DFT results

Formula & Symmetry & System & Functional & Remark & Result & lab value \\
\hline
GeSi$_6$C$_7$ & R3m & - & AM05 & - & CBM effective mass 0.41 m_0 & - \\
PtS$_2$ (platinum sulfide) & - & two-dimensional crystal & HSE06 & - & EA 4.4 eV & - \\
SnGeSi$_2$O$_8$ & Cmm2 & +1.6% biaxial strain in the (100) plane, other dimensions held & PBEsol+D3 & - & m$_h$* (harmonic average over directions) 1.428 m_0 & - \\
C14 Laves phase Fe$_2$Ti & - & +3.6% uniaxial strain along [0001], other dimensions held & PBE & doubtful & average nearest-neighbor distance ⟨d$_{NN}$⟩ 2.515 Å; shortest center-to-vertex distance in the Fe coordination polyhedron 2.351 Å; maximum first-shell Fe–neighbour separation r$_{max}$ 2.444 Å & - \\
HgCdSeTe & Pmm2 & - & PBE & - & atomic volume 33 A^3/atom & - \\
In$_3$P$_2$As & C222$_1$ & - & PBEsol+D3 & - & atomic volume 26 A^3/atom & - \\
ZrO$_2$ (zirconium oxide) & Pca2$_1$ & +0.5% biaxial strain in the (001) plane & PBEsol & - & lattice parameter a 5.283 Å; cell length b 5.075 Å; lattice parameter c 5.054 Å; theoretical density 6.040 g/cm^3; average nearest-neighbor distance ⟨d$_{NN}$⟩ 2.069 Å; shortest center-to-vertex distance in the O coordination polyhedron 2.039 Å & ZrO2 (Pca21): a = 5.26, b = 5.068, c = 5.077 Å (diffraction, on the paper's own axes); unstrained ZrO2 (phase not stated): density = 6.1 g/cm³ (structural zirconia ceramic) \\
zinc-blende BP & F$\bar{4}$3m & - & PBEsol & - & atomic volume 12 A^3/atom & volume = 11.68 Å³/atom (diffraction) \\
GaP (gallium phosphide) & R$\bar{3}$m & +1% biaxial strain in the (11-20) plane & HSE06@PBE & - & calculated VBM–CBM gap 1.3 eV & unstrained GaP (F-43m): band gap = 2.26 eV (approximate) \\
AlInAsP & Pmn2$_1$ & - & PET-OMat-S (machine-learned potential) & - & K$_0$ 63 GPa & - \\
K$_2$TeI$_6$ & Fm$\bar{3}$m & - & vdW-DF & - & CBM effective mass 0.27 m_0 & - \\
WMoSe$_4$ (tungsten molybdenum selenide) & Pmma & -1% biaxial strain in the (100) plane & MACE-MPA-0+D3(BJ) (machine-learned potential) & - & E$_{strained}$ − E$_{unstrained}$ 2.898 meV/atom; mean biaxial stress (tension positive) -2.264 GPa & - \\